- delafossite silver indium oxide: HSEsol average volume per atom 14 Å³ per atom; vs experiment: volume 14.63 Å³/atom (diffraction)
- Fe2P-type dinickel phosphide: r2SCAN+rVV10 average volume per atom 11 Å³ per atom; vs experiment: volume 11.17 Å³/atom (diffraction)
- orthorhombic heptachromium tricarbide: optB88-vdW average volume per atom 9 Å³ per atom; vs experiment: volume 9.63 Å³/atom (diffraction)
- orthorhombic yttrium fluoride: revTPSS average volume per atom 12 Å³ per atom; vs experiment: volume 11.95 Å³/atom (diffraction)
- La3CuO2S3 (Pnma, No. 62): B3LYP average volume per atom 20 Å³ per atom; vs experiment: volume 19.20 Å³/atom (diffraction)
- tetragonal thallium monoselenide: RPBE average volume per atom 33 Å³ per atom; vs experiment: volume 28.02 Å³/atom (diffraction)
- indium(III) chloride (C2/m, No. 12): r2SCAN meta-GGA average volume per atom 28 Å³ per atom
- Th7Rh3 (P63mc, No. 186): vdW-DF2 average volume per atom 30 Å³ per atom; vs experiment: volume 27.40 Å³/atom (diffraction)
- zinc-blende indium antimonide (F-43m, No. 216): MS2 average volume per atom 35 Å³ per atom; vs experiment: volume 33.85 Å³/atom (diffraction)
- C1b MnNiSb: revPBE+D3 (remark: D3 may have made this false) average volume per atom 16 Å³ per atom; vs experiment: volume 17.35 Å³/atom (diffraction)
- demicheleite-(I) (bismuth sulfoiodide) (Pnma, No. 62): HSE06+D3 average volume per atom 29 Å³ per atom; vs experiment: volume 29.62 Å³/atom (diffraction)
- tetragonal gadolinium dicarbide: LAK average volume per atom 15 Å³ per atom
- orthorhombic SiSe2 (Ibam): MS2 average volume per atom 32 Å³ per atom; vs experiment: volume 28.25 Å³/atom (diffraction)
- NaCl-type hafnium carbide: HSE06 hybrid DFT average volume per atom 12 Å³ per atom
- diiron arsenide (P4/nmm, No. 129): revPBE average volume per atom 14 Å³ per atom; vs experiment: volume 13.10 Å³/atom (diffraction)
- BeAlSiO4(OH) (P21/c): MS2 average volume per atom 9 Å³ per atom; vs experiment: volume 8.67 Å³/atom (diffraction)